CoIr2 (space group P-3m1), +2% biaxial strain in the (0001) plane; PET-OMat-S (machine-learned potential); energy difference ΔE with respect to the unstrained lattice: 19.55 meV/atom; mean in-plane stress σ_∥ (positive = tensile): 11.31 GPa
fluorite-type CoSi2 (space group Fm-3m); r2SCAN meta-GGA; cell volume per atom: 12.6 Å³/atom [experiment: volume = 12.87 Å³/atom (diffraction)]